Calculated properties

DFT (PBEsol) gives intermetallic Li2MgMnPd4 (R-3m, No. 166) (biaxially strained by -1.2% in the (0001) plane) a calculated Eg of 0.0 eV.
DFT (PBE) gives Al2AsSb (R3m) a bulk modulus B of 56 GPa.
DFT (PBE) predicts that Ca2PbHfO6 (I4/m) has a mean atomic volume of 14 Å³ per atom.
DFT (PBEsol) predicts that the cesium potassium chloride CsKCl2 (Cmcm, No. 63) has a density ρ of 2.913 g/cm^3, a mean nearest-neighbour distance of 3.117 angstrom, a cell parameter a of 4.290 angstrom, a unit-cell parameter b of 21.49 angstrom, a c of 6.008 angstrom and an average distance from the K site to its 5 nearest neighbors of 3.023 angstrom.
DFT (PBEsol) predicts that W2MoN3 (R32) (R32 order with 58% unlike pairs) has a density ρ of 13.99 g/cm^3, a mean nearest-neighbour distance of 2.170 angstrom, a cell parameter a of 4.924 angstrom and a c of 17.15 angstrom.
DFT-LDA predicts that Zn2SeTe (P3m1, No. 156) (biaxially strained by -1% in the (10-10) plane) (remark: doubtful: the gap is so narrow that the bands may be inverted) has a harmonic average of the effective mass of holes over crystal directions of 0.149 m₀.
r2SCAN meta-GGA predicts that the cadmium zinc sulfide CdZnS2 (P-4m2, No. 115) has a calculated minimum direct band gap of 1.927 eV.
DFT (PBEsol) gives GeSi2O6 (C2) (+2.4% uniaxial strain along [100]) a calculated minimum direct band gap of 4.803 eV.
r2SCAN meta-GGA gives LuSnPBr (R3m, No. 160) ([0001] axis strained by +1.5%, remaining dimensions unchanged) a density of states within about 0.2 eV of the Fermi energy of 0.522 states/eV per atom and an avg. Fermi velocity vF of 2.544 10⁵ m/s.
DFT (PBEsol) gives the scandium aluminum nitride ScAlN2 (P4/mmm, No. 123) a mean atomic volume of 10 Å³ per atom.
PBEsol+U gives SnGeTi2O8 (P3, No. 143) (P = 3 GPa) a me* of 1.34 m₀.
DFT (PBE) predicts that 2H-silicon carbide (P6_3mc, No. 186) (biaxially strained by -0.5% in the (0001) plane) has a softest optical mode frequency at q = 0 (negative if unstable) of 257.0 1/cm and an average electronic part of the relative permittivity of 7.059. Experimentally, unstrained SiC (2H, P63mc) has an electronic permittivity of 6.84 (along c).
HSE06@PBE predicts that MgZnO2 (P3m1) (+1% biaxial strain in the (0001) plane) has a calculated Eg of 3.3 eV. Experiment gives Mg0.5Zn0.5O (alloy) a band gap of 4.5 eV (film).
TPSS predicts that TiNi3Si3Ge (Pm, No. 6) (remark: doubtful: it includes the strain energy of another functional's geometry) has an E_f of -0.4 eV atom⁻¹.
DFT (PBEsol) gives the hafnium ruthenium nickel silicide HfRuNiSi2 (I-4m2, No. 119) a density of states within about 0.2 eV of the Fermi energy of 0.479 states/eV per atom.
PET-MAD-S 1.6 (machine-learned potential) predicts that 8H-zinc sulphide (starting from P63mc structure 1) has a mean atomic volume of 20 Å³ per atom. When ZnS (P63mc) is measured, the volume is 19.71 Å³/atom (8-layer polytype, diffraction).
rev-vdW-DF2 gives Si3CSn2 (P3m1) (+3% biaxial strain in the (0001) plane) a density of states within about 0.2 eV of the Fermi energy of 0.096 states/eV per atom, a strain energy per atom of 18.17 meV atom⁻¹ and an average in-plane stress (tensile positive) of 4.481 GPa.
HSE06@PBE predicts that the magnesium tin oxide MgSn5O6 (P4mm, No. 99) (biaxially strained by +3% in the (001) plane) has a calculated Eg of 1.6 eV.
DFT (PBE) gives TaP (tantalum phosphide) (P6_3/mmc, No. 194) (P = 2.5 GPa) (remark: without LO-TO splitting) a highest optical phonon frequency at Γ of 421 1/cm. Experimentally, TaP (I41md) at ambient pressure has a highest zone-centre phonon of 411 cm⁻¹ (single crystal, Raman at room temperature).
DFT-LDA gives the scandium indium nitride ScInN2 (P4/mmm, No. 123) an elastic stiffness c33 of 321.0 GPa and an elastic stiffness c44 of 133.3 GPa.
PET-MAD-S 1.6 (machine-learned potential) predicts that In2TeS (Fmmm, No. 69) has a softest optical mode frequency at q = 0 (negative if unstable) of -44.64 1/cm.
PBE+D3(BJ) predicts that Hg2NBr (bromide of Millon's base) (R3m, No. 160) (P = 2 GPa) has a cell parameter a of 3.852 angstrom, a c of 21.54 angstrom, a density ρ of 8.907 g/cm^3, a mean nearest-neighbour distance of 2.330 angstrom, a min. Br–1NN distance of 2.833 angstrom and a first-shell Br bond distance (max.) of 2.833 angstrom.
r²SCAN+D4 predicts that P-gold monobromide (remark: without LO-TO splitting) has a highest optical phonon frequency at Γ of 243 1/cm.
DFT (PBE) predicts that intermetallic FeCo5Pt6 (Cmmm, No. 65) (biaxially strained by +1.5% in the (001) plane) has a mean atomic volume of 14 Å³ per atom.